Computed values

rhombohedral CdNi3O6 in R3, no. 146 | r2SCAN+U | mass per unit volume 6.42 g cm⁻³
cubic Ac2PtSi in Fm-3m, no. 225 | DFT-r2SCAN | magnetization M 0.00 Bohr magnetons per atom
Nb2O2F3 in C2/c | DFT-r2SCAN (remark: the magnetic order is undecided) | maximum atomic magnetic moment μ_max 0.21 μ_B | magnetization 0.00 T | ferromagnetic stabilization energy relative to the lowest competing magnetic order -1 meV per magnetic atom
monoclinic Ca4LaPt2 in C2/c, no. 15 | DFT-PBE | heat of formation -0.72 eV/atom
tetragonal Cs4Ge5Si4 in I4mm, no. 107 | DFT-r2SCAN | heat of formation -0.12 eV/atom
NaAl(PO4)F in C2/c | DFT-r2SCAN | volume 10.2 Å3/atom [measured: volume = 10.22 Å³/atom (diffraction)]
Li3Mn2Nb3O12 in R3 | DFT-r2SCAN | volume 10.4 Å3/atom
BiCuSe2 in Pmc21 | the learned potential PET-MAD, at its own relaxed structure and not DFT's | volume V from ML-potential-only geometry optimization 26.16 Å3/atom | MLIP formation energy of the MLIP-relaxed structure -0.252 eV/atom | ΔE_hull from MLFF-only structural relaxation 81 meV per atom
KNb(AsO4)2 in R-3 | r2SCAN+rVV10 | computed band gap 3.11 eV
EuPd2Bi2 in P4/nmm | DFT-HSE06 | computed band gap 0.00 eV
monoclinic CuFeF6 in P2_1/c, no. 14 | r2SCAN+U | computed minimum direct band gap 1.79 eV
scheelite-type BiAsO4 | DFT-HSE06 | magnetization M 0.00 Bohr magnetons per atom
orthorhombic EuRhIn2 in Cmcm, no. 63 | DFT-r2SCAN | maximum atomic magnetic moment μ_max 6.73 μ_B | magnetization 0.88 T | magnitude of the spin polarisation of the Fermi-level density of states 39 % | ferromagnetic stabilization energy relative to the lowest competing magnetic order 6 meV per magnetic atom
monoclinic LiVN2 in Cc, no. 9 | DFT-r2SCAN | volume 8.9 Å3/atom
monoclinic InIrS3 in P2_1/c, no. 14 | DFT-r2SCAN | bulk modulus B 117 GPa
tetragonal BaNiPdP2 in P4/nmm, no. 129 | DFT-r2SCAN | bulk modulus B 75 GPa
NaRa2OsO6 in P-3m1 | DFT-r2SCAN (remark: the magnetic order is undecided) | magnetization M 0.10 Bohr magnetons per atom
hexagonal LiMn6Bi6 in P-62m, no. 189 | DFT-PBE | magnetization M 1.66 Bohr magnetons per atom
orthorhombic HgBrCl in P2_12_12_1, no. 19 | r2SCAN+rVV10 | heat of formation -0.68 eV/atom
rhombohedral EuTa4C3N2 in R-3m, no. 166 | DFT-r2SCAN | mass per unit volume 13.28 g cm⁻³ | energy relative to competing phases 6 meV per atom | cohesive energy E_c 7.61 eV/atom | total DOS at the Fermi energy 0.35 per eV per atom
hexagonal Ti5SnS4 in P-6m2, no. 187, spin-unpolarized | DFT-PBE | heat of formation -1.25 eV/atom
monoclinic PbCu2O2 in P2_1/c, no. 14 | DFT-r2SCAN | volume 15.0 Å3/atom [measured: PbCu2O2 (C2/c): volume = 15.08 Å³/atom (diffraction)]
Na2SO4 in Cmcm | DFT-HSE06 | computed minimum direct band gap 7.21 eV | mass per unit volume 2.67 g cm⁻³ | energy relative to competing phases 5 meV per atom [measured: density = 2.697 g/cm³ (III, 298 K)]
trigonal Cs2Ba2V3F12 in P-3, no. 147 | r2SCAN+U | heat of formation -3.36 eV/atom